DFT results

Q: What does r²SCAN give for half-Heusler TaIrGe (+1% biaxial strain in the (110) plane)?
A: The computed energy gap is 1.1 eV.
Experimentally, unstrained TaIrGe (cubic half-Heusler (LiAlSi-type), F-43m) has a band gap of 1.64 eV (ceramic, 300 K, UV-vis diffuse reflectance).